MACE-MPA-0 (machine-learned potential) predicts that Ru2IrCo4 (R3m) has a heat of formation of 0.15 eV/atom.
OFR2 gives tungsten dioxide (Fm-3m) (remark: doubtful: it includes the strain energy of another functional's geometry) a heat of formation of -1.49 eV/atom. When WO2 (P21/c) is measured, the formation enthalpy is -589.9 kJ/mol.
vdW-DF-cx predicts that a sheet of InRhBr6 (C2) (1 layer) has a heat of formation of -0.87 eV/atom.
r²SCAN gives Hf5Fe4Al (P4/mmm) (remark: doubtful) a heat of formation of -0.17 eV/atom.
GGA-PBEsol gives LiFeSn2O6 (C2/c) (remark: not the ground state) a heat of formation of -1.55 eV/atom.
WC gives Zr2TaNb2Fe (C2/m) (remark: doubtful: it includes the strain energy of another functional's geometry) a heat of formation of -0.09 eV/atom.
HSE predicts that Sr6AlInO2 (Fm-3m) (remark: doubtful: it includes the strain energy of another functional's geometry) has a heat of formation of -1.25 eV/atom.
TM predicts that Ca4Ag4BiSb3 (Pm) (remark: doubtful: it includes the strain energy of another functional's geometry) has a heat of formation of -0.65 eV/atom.
r²SCAN gives CoAg (P-3m1) a heat of formation of 0.26 eV/atom.
mBEEF gives K2Zn2ScInCl12 (C2) (remark: doubtful: it includes the strain energy of another functional's geometry) a heat of formation of -1.78 eV/atom.
HSE predicts that Ta3TiMo2Pt2 (I4mm) has a heat of formation of -0.53 eV/atom.
GGA-PBEsol gives Ca2Rh (I4/mcm) a heat of formation of -0.30 eV/atom.